DFT results

compound & space group & case & functional & remark & top zone-centre optical mode [cm-1] & measured \\
\hline
cubic intermetallic TaPt3 & Pm-3m & - & EAM (force field) & without LO-TO splitting & 157 & - \\
monoclinic intermetallic Cu5In & C2/m & -3% biaxial strain in the (001) plane & PBEsol & without LO-TO splitting & 246 & - \\
cubic intermetallic Co2FeAl & Fm-3m & +1.5% uniaxial strain along [111] & EAM (force field) & without LO-TO splitting & 341 & - \\
cubic ZrSeTe & F-43m & - & PET-OMAD-S (machine-learned potential) & without LO-TO splitting & 230 & - \\
hexagonal Ti4InMgC2 (titanium indium magnesium carbide) & P-6m2 & - & PET-MAD-S 1.6 (machine-learned potential) & without LO-TO splitting & 623 & - \\
tetragonal Ba2MgO2I2 & I4/mmm & - & r2SCAN & without LO-TO splitting & 404 & - \\
trigonal SrLa2Se3 (strontium lanthanum selenide) & P-3m1 & - & HSE06 & without LO-TO splitting & 198 & - \\
MgCdZn2TeSe3 & Cm & - & r2SCAN & without LO-TO splitting & 295 & - \\
zinc-blende GaAs & F-43m & +1.5% shear strain between [110] and [001] & r2SCAN & without LO-TO splitting & 268 & unstrained GaAs (F-43m): highest zone-centre phonon = 267.5 cm⁻¹ (zone-centre TO phonon) \\
Ga5Al3Sb4As4 & Amm2 & -3% uniaxial strain along [100] & PBEsol & without LO-TO splitting & 350 & - \\
CaZn2AlSi & Imm2 & - & PET-OMat-S (machine-learned potential) & without LO-TO splitting & 352 & - \\
orthorhombic Sn2SiGe3 & Imm2 & - & SevenNet-l3i5 (machine-learned potential) & without LO-TO splitting & 317 & - \\
YSeI & Pmmn & - & optB88-vdW & without LO-TO splitting & 197 & - \\
Li2MgSnSe2Te2 & C2 & - & PET-OMat-S (machine-learned potential) & without LO-TO splitting & 339 & - \\
orthorhombic Ga2AlSb3 (gallium aluminum antimonide) & Cmc21 & - & PBEsol & without LO-TO splitting & 306 & - \\
PdCuSc2 & Fm-3m & on the lattice of PdCuAl2 & vdW-DF2 & without LO-TO splitting & 293 & - \\